DFT results

[PBEsol] monoclinic ordered Zr0.5Hf0.5O2(010) slab (P21/m, no. 11), 3.4 Å film: avg. NN distance r_NN = 1.957 angstrom, film thickness measured between the outermost atomic centers = 2.520 angstrom, minimum atomic pair distance r_min = 1.918 angstrom
[LDA] RuCoGa2 (P4/mmm), (110) surface, 4.1 Å film: E_vac − E_F = 4.99 eV
[r2SCAN+rVV10] Zr2TiSe6 (C2/m), sheet, 2 layers: E_vac − E_VBM = 5.74 eV
[PBE+D3(BJ)] trigonal HfSSe (P3m1, no. 156), nanosheet, 2 layers: avg. NN distance r_NN = 2.582 angstrom, thickness between the outermost atoms = 8.988 angstrom, average layer-to-layer distance = 5.953 angstrom
[PET-OMAD-S+D3(BJ) (machine-learned potential)] α-HgS(10-10) slab, 4.8 Å film (remark: doubtful: a label or description may not fit the structure that was computed): surface energy = 0.74 J/m2
[PBE] Sb4S3Te3, neutral S vacancy (3-fold site) in a sheet, 20-atom cell, from the pure elements: formation enthalpy = 1.01 eV
[MACE-MPA-0 (machine-learned potential)] orthorhombic HgPb3SeTe3(010) slab (Amm2, no. 38), 12.1 Å film: surface energy = 0.14 J/m2
[PBE+D3] CdS (I-4m2), As substituting for S, under -0.5% of biaxial strain in the (001) plane, 1 in 16 (remark: doubtful: it includes the strain energy of another functional's geometry): energy of substitution = 2.46 eV
[HSE06@PBE] tetragonal Bi2O2Se (I4/mmm, no. 139): theoretical maximum gap around the Fermi energy = 1.059 eV, theoretical gap between the highest occupied and lowest unoccupied levels = 1.059 eV
[AM05] InAlPAs (P3m1), neutral Al-on-In antisite, 36-atom cell, from the pure elements (remark: doubtful: it includes the strain energy of another functional's geometry): formation enthalpy = -0.66 eV
[optB88-vdW] wurtzite AlP(10-10) slab, 16.7 Å film (remark: doubtful: it includes the strain energy of another functional's geometry): surface energy = 1.01 J/m2
[PBEsol] monoclinic NbYO4(010) slab (P2/c, no. 13), 10.8 Å film: E_vac − E_VBM = 7.07 eV
[LDA] orthorhombic SnCa(010) slab (Cmcm, no. 63), 22.6 Å film: near-Fermi-level density of states (DOS, window half-width ≈ 0.2 eV) = 0.460 states/eV per atom
[r2SCAN] HgK4P2 (R-3m, #166), Rb on the K site (10-fold site), 1 out of 16: energy of substitution = 0.07 eV
[PET-OMAD-S (machine-learned potential)] triclinic ordered PdSeTe0.75S0.25 (P1, no. 1): heat of formation = -0.28 eV/atom
[r2SCAN] TiWGe (P-62m), (10-10) surface, 12.1 Å film (remark: doubtful: it includes the strain energy of another functional's geometry): surface energy = 2.25 J/m2
[r2SCAN] Ag3CuSn2 (Immm), (010) surface, 4.2 Å film (remark: doubtful): near-Fermi-level density of states (DOS, window half-width ≈ 0.2 eV) = 0.322 states/eV per atom
[HSE06@PBE] alpha-quartz SiO2 (P3221): theoretical maximum gap around the Fermi energy = 7.795 eV, theoretical gap between the highest occupied and lowest unoccupied levels = 7.795 eV; vs lab value: band gap 9.0 eV (quartz, approximate)
[PBEsol] LiGaMo2O8 (P-1), neutral O vacancy (site 6 of 8), 24-atom cell: maximum atomic displacement in the host lattice = 0.291 angstrom
[PBEsol] baddeleyite TiO2(010) slab, 7.3 Å film: avg. NN distance r_NN = 1.837 angstrom, film thickness measured between the outermost atomic centers = 6.967 angstrom, minimum atomic pair distance r_min = 1.807 angstrom
[r2SCAN] tetragonal Ga2CoO4 (I41/amd, no. 141), point defect Al_Co, 1 in 4 (remark: doubtful: the moment doesn't fit the electron count, so bands are partly filled on this k-mesh): total spin moment m_s of the cell = 2.952 μ_B, maximum atom-resolved spin moment = 2.539 μ_B
[AM05] monoclinic ordered In0.5Al0.5P0.75As0.25 (Cm, no. 8), point defect V_In[0] (site 2 of 2), under +0.5% of biaxial strain in the (001) plane (on the ordered crystal's own axes), 48-atom cell (remark: doubtful: the moment doesn't fit the electron count, so bands are partly filled on this k-mesh): theoretical maximum gap around the Fermi energy = 1.386 eV, theoretical gap between the highest occupied and lowest unoccupied levels = 0.000 eV
[PBEsol] In4BrClI2 (Cm): arithmetic mean of the Voigt and Reuss shear moduli = 9.04 GPa, Hill-averaged Young's modulus = 23.67 GPa, max. Γ phonon freq. (computed cell) = 114.7 1/cm, excess enthalpy over a mechanical mixture of C2/m In2ClI and C2/m In2BrI = 1.933 meV/atom, ν_VRH = 0.310, longitudinal wave speed c_L in a polycrystal = 2.473 km s⁻¹
[r2SCAN] InP(110) slab, 16.6 Å film: electron affinity (EA) = 4.06 eV; vs lab value: electron affinity 4.38 eV (single crystal, (110) face, photoelectric threshold minus gap)
[LDA] 3R-MoS2 (R3m), sheet, 5 layers (remark: doubtful): E_vac − E_VBM = 5.20 eV; vs lab value: MoS2 (2H monolayer, P63/mmc): ionisation energy 6.02 eV (monolayer, UPS)
[PBEsol] Al (Fm-3m), (110) surface, 5.7 Å film: E_vac − E_F = 4.15 eV; vs lab value: work function 4.3 eV (fcc, (110) face, ultraviolet photoemission)
[PBE] orthorhombic PdPtGe2 (Pmn21, no. 31): a-axis lattice constant = 3.693 angstrom, lattice parameter b = 5.817 angstrom, cell length c = 6.235 angstrom, calculated density = 11.08 g/cm³, avg. NN distance r_NN = 2.513 angstrom, minimum atomic pair distance r_min = 2.507 angstrom
[PET-OMAD-S (machine-learned potential)] W2GeSi3 (Amm2): lowest Γ-point phonon frequency excluding acoustic modes (imaginary reported as negative) = 145.3 1/cm
[r2SCAN+D3(BJ)] rhombohedral Sb2Se2Te (R3m, no. 160), nanosheet, 1 layer (remark: doubtful): E_vac − E_VBM = 5.60 eV
[LDA] monoclinic Ti2AsPCl2 (Pm, no. 6), nanosheet, 2 layers (remark: doubtful): electron affinity (EA) = 4.77 eV
[LDA] cubic TaZr3C4 (Pm-3m, no. 221), point defect Hf_Zr, 1 in 12 (remark: doubtful: it includes the strain energy of another functional's geometry): energy of substitution = -0.22 eV
[HSE06@PBE] orthorhombic Zn2MgSe3(010) slab (Imm2, no. 44), 12.2 Å film: theoretical E_g (direct) = 2.945 eV